Calculated properties

HSE06@PBE predicts that BN (space group Fmm2) has a computed E<sub>g</sub>^dir of 5.918 eV. Measurements on BN (hexagonal layered, P63/mmc) find a smallest direct gap of 6.36 eV (film, 300 K, photocurrent excitation spectroscopy).

PBEsol predicts that monoclinic YNbO<sub>4</sub> (space group P2<sub>1</sub>) (+2.25% uniaxial strain along [001], other dimensions held) has a computed E<sub>g</sub>^dir of 3.055 eV. Measurements on unstrained YNbO4 (C2/c) find an optical gap of 4.3 eV (luminescence excitation spectrum).

PBE0@PBE gives CdCsF2I (space group Pmmm, no. 47) ((001)-plane biaxial strain: +0.5%) a computed E<sub>g</sub>^dir of 3.998 eV.

PBE0 predicts that 2H-SiGe (+0.8% biaxial strain in the (10-10) plane) has a computed E<sub>g</sub>^dir of 1.714 eV.

PBE0@PBE gives a two-dimensional (2D) nanosheet of BiGaSeTe<sub>2</sub> a computed E<sub>g</sub>^dir of 2.352 eV.

rSCAN gives rhombohedral Cd<sub>2</sub>GaIn<sub>3</sub>O<sub>8</sub> (space group R-3m) a computed E<sub>g</sub>^dir of 1.568 eV.

PBEsol predicts that monoclinic YTaO<sub>4</sub> (space group P2<sub>1</sub>/c) (on the lattice of LaTaO4) has a computed E<sub>g</sub>^dir of 3.617 eV. When unstrained YTaO4 (C2/c) is measured, the optical gap is 5.0 eV (single crystal, absorption edge from Tauc plots of polarized transmittance).

HSE06@PBE predicts that monoclinic ZrS<sub>2</sub> (space group P2<sub>1</sub>/c) (-0.75% uniaxial strain along [001]) has a computed E<sub>g</sub>^dir of 1.974 eV.